Simulation summary

PET-MAD-S 1.6 (machine-learned potential) gives SiGe5 [P21] a lowest zone-center optical phonon frequency (negative if imaginary) of 61.78 cm⁻¹.

PBE+D3(BJ) predicts that ordered GaTe$_{0.5}$Se$_{0.5}$ [P6$_3$mc, no. 186] ((0001) biaxial strain, ε$_∥$ = +3%, ε$_⊥$ = 0) has a lowest zone-center optical phonon frequency (negative if imaginary) of 16.64 cm⁻¹.

GGA-PBEsol predicts that a sheet of VNbS4 (+4% biaxial strain in its plane) has a net spin moment of 0.2 Bohr magnetons per atom.

GGA-PBEsol gives TiSnO$_4$ [I4$_1$/amd, no. 141] a lowest zone-center optical phonon frequency (negative if imaginary) of -107.7 cm⁻¹ and a mean electronic dielectric constant ε$_∞$ of 5.010.

GGA-PBEsol predicts that CuCo [P2/m, no. 10] has a shortest distance between copper and a neighbouring atom of 2.415 Å.

SevenNet-l3i5+D3(BJ) (machine-learned potential) predicts that CuAu-I ordered In$_{0.5}$Ga$_{0.5}$As has an average volume per atom of 26 Å^3/atom.

GGA-PBEsol gives BaSrZrTiO6 [Pmm2] (+3% biaxial strain in the (001) plane) a hole eff. mass (directional harmonic avg.) of 1.887 mₑ, an E$_{strained}$ − E$_{unstrained}$ of 22.37 meV/atom and an average in-plane stress (tensile positive) of 8.562 GPa.

GGA-PBEsol predicts that GaSc2N3 [P3m1] has a CBM effective mass of 0.31 mₑ.

MACE-MPA-0 (machine-learned potential) predicts that PdFeB [Cm, no. 8] has an E$_{form}$ of -0.1 eV per atom.

r²SCAN gives Si6C5Ge [P3m1] (remark: doubtful) a DOS near E$_F$ (about ±0.4 eV) of 0.107 states/eV per atom.

GGA-PBE gives TiHfPb$_2$O$_6$ [Pmm2, no. 25] (remark: without LO-TO splitting) a highest-frequency Γ mode without LO–TO splitting of 706 cm⁻¹.

MACE-MPA-0 (machine-learned potential) predicts that Ta$_2$ScLuO$_8$ [I$\bar{4}$, no. 82] has an E$_{form}$ of -3.4 eV per atom.

GGA-PBE gives Sr$_2$NBr [R$\bar{3}$m, no. 166] (in the unit cell of Sr$_2$NCl) (remark: without LO-TO splitting) a highest-frequency Γ mode without LO–TO splitting of 374 cm⁻¹.

GGA-PBE predicts that Zn$_7$Li [P$\bar{6}$m2, no. 187] has a DOS near E$_F$ (about ±0.2 eV) of 0.198 states/eV per atom.

Experimentally, TaYO4 (P2/c) has a formation enthalpy of -2067 kJ/mol (M' monoclinic, powder, 298 K, oxide melt solution calorimetry with literature oxide enthalpies). DFT-LDA predicts that M'-TaYO$_4$ (relaxed from the Pc structure) (remark: doubtful: it includes the strain energy of another functional's geometry) has an E$_{form}$ of -3.7 eV per atom.

vdW-DF-cx predicts that HfZr$_2$CN$_2$ [P3m1, no. 156] (in the unit cell of Ti$_2$HfCN$_2$) has a DOS near E$_F$ (about ±0.2 eV) of 0.251 states/eV per atom.